Simulation summary

Cr2BPS6 (R3) by PBE → D_calc 2.74 g/cm³, formation energy ΔE_cp relative to the most competing phases -46 meV per atom, cohesive energy of the solid 4.22 eV per atom
Cs2PtBi2 (Cmcm) by PBE → net magnetization 0.00 μB per atom
ReCoNi4 (P-6) by r2SCAN → modulus of elasticity in shear 100 GPa, Young modulus 265 GPa
NaMoO2 (R-3m) by r2SCAN → D_calc 5.96 g/cm³, formation energy ΔE_cp relative to the most competing phases 138 meV per atom, cohesive energy of the solid 4.92 eV per atom, D(E_F) 0.11 per eV per atom
Fe2(PO4)(OH) (P31m) by r2SCAN+U → average volume per atom 10.5 Å³/atom
B-type lutetium sesquioxide by PBE → D_calc 10.01 g/cm³, formation energy ΔE_cp relative to the most competing phases 56 meV per atom, cohesive energy of the solid 7.01 eV per atom; vs lab value: Lu2O3 (cubic, Ia-3): density = 9.42 g/cm³ (293 K)
D022 niobium trialuminide, compare: elements by BEEF-vdW → BEEF-vdW formation energy -0.436 eV per atom, formation energy uncertainty from the BEEF-vdW ensemble 0.026 eV per atom
ordered Ga0.75Al0.25N (Pm) by AFQMC on the volume (with the RPA's size correction and r2SCAN's curve) → auxiliary-field QMC bulk modulus B 191 GPa, equilibrium volume V_0 from auxiliary-field QMC 11.21 Å³/atom
La2SnOS4 (Pbam) by r2SCAN → ΔH_f -2.01 eV per atom
KFePdF6 (Pnma) by r2SCAN+U → net magnetization 0.00 μB per atom
LiCaNi2P2 (P-3m1) by r2SCAN → ΔH_f -0.87 eV per atom
Pb2PuO4 (P4/nmm) by r2SCAN+rVV10 → bulk elastic modulus 52 GPa
CeFe2Si2 (I4/mmm) by r2SCAN → largest site-resolved magnetic moment 2.70 Bohr magnetons, saturation magnetization 0.84 T, absolute value of the spin polarization at E_F 49 %, energy advantage of parallel spin alignment over the best alternative arrangement 17 meV per magnetic atom
Ta5Ge3C (P6_3/mcm) by r2SCAN → average formation energy E_f for a vacancy set 0.99 eV
MgFeRhS4 (Imma) by r2SCAN → D_calc 4.05 g/cm³, formation energy ΔE_cp relative to the most competing phases 69 meV per atom, cohesive energy of the solid 4.20 eV per atom
thortveitite-type indium digermanate (C2/m) by PBE → average volume per atom 13.5 Å³/atom; vs lab value: volume = 12.54 Å³/atom (diffraction)